First-principles data

With DFT (LDA), we obtain for pyrochroite H2MnO2 (remark: not the ground state) a largest spin moment on one atom of 4.370 μB. When it is measured, the ordered moment is 4.95 μB (for Mn, at a low temperature).

With DFT (PBEsol), we obtain for V2RuFe(110) (P4/mmm) (6.2 Å thin film) (remark: doubtful) a largest spin moment on one atom of 0.899 μB.

Calculations on a neutral Mo vacancy in WMoSTe3 (P3m1) (24-atom cell) with DFT (PBE) yield a largest spin moment on one atom of 0.000 μB.

Calculations on manganese sulfide (MnS) (R-3m) with r²SCAN+rVV10 yield a largest spin moment on one atom of 4.301 μB. Experiment gives MnS (α, Fm-3m) an ordered moment of 5 μB (for Mn, low temperature, neutron diffraction).

Calculations on a sheet of MnAsS3 with hybrid DFT (HSE06) (remark: not the ground state) yield a largest spin moment on one atom of 3.397 μB.

With DFT (PBE), we obtain for a neutral Be-on-Co antisite in BeCo (Pm-3m) (32-atom cell) a largest spin moment on one atom of 0.517 μB.

Calculations on cesium manganese chloride (CsMnCl3) (R3m) with DFT (PBE) yield a largest spin moment on one atom of 4.706 μB.

Calculations on GdPtBi (F-43m) with DFT (PBEsol) yield a largest spin moment on one atom of 6.813 μB. Experimentally, GdPtBi (F-43m) has an ordered moment of 7.6 μB (half-Heusler (MgAgAs type), for Gd, 0 K, neutron powder diffraction).

Calculations on NiPS3 (C2/m) with DFT (LDA) yield a largest spin moment on one atom of 1.030 μB. Experimentally, it has an ordered moment of 1.05 μB (for Ni, by neutron diffraction).

Calculations on HgMnO3 (Pm-3m) with HSE03 yield a largest spin moment on one atom of 2.599 μB.

With DFT (LDA), we obtain for MnHgSe2 (Cm) a largest spin moment on one atom of 4.072 μB.

With DFT (PBE), we obtain for Na2LiNi3O6(001) (P-1) (18.6 Å thin film) a largest spin moment on one atom of 0.816 μB.

With DFT (LDA), we obtain for a two-dimensional crystal of CdCl2-type nickel chloride (3 ML) a largest spin moment on one atom of 1.390 μB.

Calculations on a two-dimensional crystal of iron(III) bromide (FeBr3) (R-3) (2 ML) with hybrid DFT (HSE06) yield a largest spin moment on one atom of 4.006 μB.

With DFT (r2SCAN), we obtain for wolframite nickel tungstate(001) (9.8 Å thin film) a largest spin moment on one atom of 1.657 μB.

Calculations on a neutral Zr vacancy defect (Vac_Zr) in ZrTi3O8 (Cm) (48-atom simulation cell) with DFT (PBE) yield a largest spin moment on one atom of 0.447 μB.

Calculations on BaMoAsPO8 (Cm) with MS2 yield a largest spin moment on one atom of 1.724 μB.

Calculations on CrSiTe3 (R-3) with DFT (r2SCAN) yield a largest spin moment on one atom of 3.023 μB. In experiments on CrSiTe3 (R-3), the ordered moment is 2.86 μB (layered rhombohedral, single crystal, for Cr, 2 K, dc magnetization).

Calculations on La2FeAlO6 (R-3) with DFT (LDA) yield a largest spin moment on one atom of 4.086 μB.

With DFT (PBEsol), we obtain for a neutral native F interstitial (F_i) in cubic aluminum fluoride (32-atom simulation cell) a largest spin moment on one atom of 0.703 μB.

Calculations on a two-dimensional crystal of CdMnCl4 (C2/m) (2 ML) with rev-vdW-DF2 yield a largest spin moment on one atom of 4.436 μB.

Calculations on the neutral vacancy (Vac_Se) in selenium (Se) (P3_121) (27-atom simulation cell) with DFT (LDA) yield a largest spin moment on one atom of 0.000 μB.

With DFT (PBEsol), we obtain for O3-type sodium chromium disulfide(11-20) (5.3 Å thin film) a largest spin moment on one atom of 2.844 μB.

Calculations on a two-dimensional crystal of NiSnBr6 (R3) (2 ML) with PW91 yield a largest spin moment on one atom of 1.392 μB.

With DFT (PBEsol), we obtain for the (010) surface of Ca3MnO4 (C2/m) (6.6 Å film) (remark: doubtful) a largest spin moment on one atom of 3.738 μB.

With hybrid DFT (HSE06), we obtain for a neutral As vacancy defect (Vac_As) in In3AsSb2 (I-4m2) (30-atom simulation cell) a largest spin moment on one atom of 0.038 μB.

Calculations on a two-dimensional crystal of FeCoO4 (P2/m) (1-layer) with hybrid DFT (HSE06) yield a largest spin moment on one atom of 2.891 μB.

Calculations on manganese(III) chloride (MnCl3) (P3_212) with hybrid DFT (HSE06) (remark: not the ground state) yield a largest spin moment on one atom of 3.743 μB.

With AM05, we obtain for Ba4Sn2TiRuO12 (I4/mmm) a largest spin moment on one atom of 1.015 μB.

Calculations on a substitutional P impurity at the O site (P_O) (next to 2 Al and 1 Sn) in Ga2Al2SnO8 (C2/m) (6.25% P-doped) with rSCAN yield a largest spin moment on one atom of 0.378 μB.

Calculations on ilmenite-type cobalt titanate(0001) (4.7 Å thin film) with DFT (PBE) yield a largest spin moment on one atom of 2.240 μB.

Calculations on Ho3ScN4 (Pm-3m) with DFT (PBEsol) (remark: not the ground state) yield a largest spin moment on one atom of 3.856 μB.